alpha-Sn in Fd-3m
functional: PBEsol
atomic volume: 34.9 Å3/atom
measured: volume = 34.19 Å³/atom (diffraction)

Si3Ge3N8 in R-3m
functional: PBEsol
atomic volume: 9.1 Å3/atom

Na2TaNbO6 in C2
functional: SevenNet-l3i5 (machine-learned potential)
atomic volume: 14.1 Å3/atom

PbBiFeTiO6 in Imm2
functional: BLYP
atomic volume: 14.9 Å3/atom

Cs4PdNiSb4 in C2/m
functional: SevenNet-0 (machine-learned potential)
atomic volume: 38.0 Å3/atom

K5NaSb2 in P3m1
functional: PBEsol
atomic volume: 39.7 Å3/atom

AgAuCu2Al8 in C222
functional: PET-MAD-S 1.6 (machine-learned potential)
atomic volume: 15.9 Å3/atom

K2TeO3 in P-3
functional: PBEsol
atomic volume: 19.9 Å3/atom
measured: volume = 20.11 Å³/atom (diffraction)

CdSiSeTe2 in R3m
functional: LDA
atomic volume: 24.6 Å3/atom

Pd3Li in Pm-3m
functional: PET-OMat-S (machine-learned potential)
atomic volume: 14.6 Å3/atom

Sb3As5 in R3m
functional: SevenNet-l3i5 (machine-learned potential)
atomic volume: 26.1 Å3/atom

franklinite (ZnFe2O4)
functional: PBEsol
remark: not the ground state
atomic volume: 10.3 Å3/atom
measured: volume = 10.74 Å³/atom (diffraction)